First-principles data

At the r²SCAN+U level, VTiScO4 (space group P4322) shows a highest magnetic moment on any atom of 2.12 μB, a J_s of 0.00 T and a min(E_non-FM) − E_FM of -48.4 meV per magnetic atom.
According to HSE06, WLi4O5 (space group I4) has a cell volume per atom of 8.9 Å³/atom.
At the r²SCAN+U+rVV10 level, ilmenite-type MnMgO3 shows a ΔH_f of -2.39 eV atom⁻¹.
At the an estimate of Ce³⁺'s light (PBEsol ΔSCF and a learned potential's force constants) level, BaSiF6 (space group R-3m) shows an estimated Stokes shift for trivalent cerium of 0.33 eV and an estimated FWHM of each of the two Ce³⁺ emission bands at 300 K of 226 meV.
According to r²SCAN+rVV10, GeAs2Se4 (space group R-3m) has a net magnetization of 0.00 μ_B/atom.
According to HSE06, as a correction to r²SCAN+rVV10, CrGaTeO6(110) (space group P42nm) has an E_vac − E_VBM (HSE06) of 8.21 eV and an electron affinity χ calculated with HSE06 of 4.72 eV.
At the the study of adsorption in HSE06+D4 (starting from r²SCAN's structures) level, Zr3Hf(0001) (space group P63/mmc) shows an adsorption energy ΔE_H calculated with HSE06+D4 of -1.34 eV, an OH adsorption energy (HSE06+D4) of -2.844 eV and a hydrogen adsorption energy minus OH adsorption energy from HSE06 with the D4 dispersion correction of 1.50 eV.
According to r²SCAN+U, CaMgP2O7 (space group P-1) has a modulus of elasticity in shear of 47 GPa and a Young's modulus E of 117 GPa.
At the r2SCAN level, Ti3P-type Ta3Si shows a density of 14.12 g/cm³, an energy above the lowest-energy combination of other phases of -22 meV atom⁻¹, a cohesive energy of the solid of 7.62 eV atom⁻¹ and a total density of states (TDOS) at E_F of 0.49 per eV per atom. Experiment gives it a density of 14.11 g/cm³ (PTi3 type).
At the r2SCAN level, Hf3GeC2(10-10) (space group P63/mmc) shows a surface formation energy of 2.00 J/m^2.
At the the study of adsorption in HSE06 (starting from r²SCAN's structures) level, the (110) surface of TiW7 (space group Im-3m) shows a ΔE_ads(CO) at the HSE06 level of -2.595 eV.
According to r2SCAN, a neutral copper vacancy in CuGePS (space group Pmn21) has a net magnetic moment of the vacancy supercell relative to the pristine supercell of 0.00 μB.
At the r2SCAN level, RhDySb (space group Pnma) shows a density of 10.18 g/cm³, an energy above the lowest-energy combination of other phases of -54 meV atom⁻¹ and a total density of states (TDOS) at E_F of 0.46 per eV per atom.
According to r²SCAN+rVV10, MnGe2I6 (space group P-31m) has a cell volume per atom of 34.9 Å³/atom.
According to r²SCAN+rVV10, layered perovskite MoSr2O4 (space group I4/mmm) has a bulk modulus B_0 of 149 GPa.
According to r2SCAN, a neutral yttrium vacancy in Ga3PtY (space group I4mm) has a net magnetic moment of the vacancy supercell relative to the pristine supercell of 0.00 μB.
At the HSE06 level, ScInP2O8 (space group I-4m2) shows a calculated E_g of 5.96 eV.
At the r2SCAN level, NiHf4Ge4 (space group C2/m) shows a ΔH_f of -0.71 eV atom⁻¹.
According to r²SCANh, Zn4Cd12TeS15 (space group R3m) has a net magnetization of 0.00 μ_B/atom.
According to r2SCAN, an oxygen interstitial in Ni2Si3 (space group P63/mmc) (remark: with the framework broken) has an E_bind (single O interstitial) of 1.44 eV.
At the r²SCAN+rVV10 level, Sr8Bi5I (space group I-4) shows a net magnetization of 0.00 μ_B/atom.
At the r2SCAN level, Mo3InTe3(11-20) (space group P63/m) shows a surface formation energy of 0.13 J/m^2.
At the a fit to the RPA's screening (on r²SCAN's bands) level, NaInGeSe4 (space group P21/c) shows a screening parameter of 1.12 Å⁻¹.
At the r²SCAN+U, scaled to measurement level, double perovskite MgBa2TeO6 (ion: Mn2+) shows an E_em(Mn²⁺) from r²SCAN+U of 2.158 eV.
At the r2SCAN level, Cu3TiS4 (space group P-43m) shows a ΔH_f of -0.75 eV atom⁻¹.
According to r2SCAN, rutile TaO2 (space group P42/mnm) has an elongation of the crystal's equilibrium form of 1, a flatness of the equilibrium crystal shape of 1.13, a dominant facet family's share of the equilibrium crystal shape (ECS) area of 20 %, a ⟨γ⟩_Wulff of 1.30 J/m^2, an E_f of a 5 nm nanoparticle of -2.689 eV atom⁻¹ and a sphericity of the Wulff shape of 0.97.
According to r2SCAN, Ga5FeSc(112) (space group P4/mmm) has an electron work function of 4.40 eV.
According to r2SCAN, AlSmO3 (space group Pnma) (remark: 4f moments left out) has a net magnetization of 0.00 μ_B/atom.
At the r2SCAN level, Zr2Se2S(10-1) (space group C2/m) shows a surface formation energy of 0.45 J/m^2.
At the r2SCAN level, LiYF4 (space group I41/a) shows a density of 4.00 g/cm³, an energy above the lowest-energy combination of other phases of -10 meV atom⁻¹ and a cohesive energy of the solid of 5.59 eV atom⁻¹. Experiment gives it a density of 3.968 g/cm³.
According to r2SCAN, Ni3B(011) (space group Pnma) (spin-restricted) has an electron work function of 4.80 eV.
At the HSE06 with spin-orbit coupling where it matters, at 300 K level, Ag3GeP7 (space group P21/m) shows a m*_DOS,h (HSE06) of 1.00 m₀.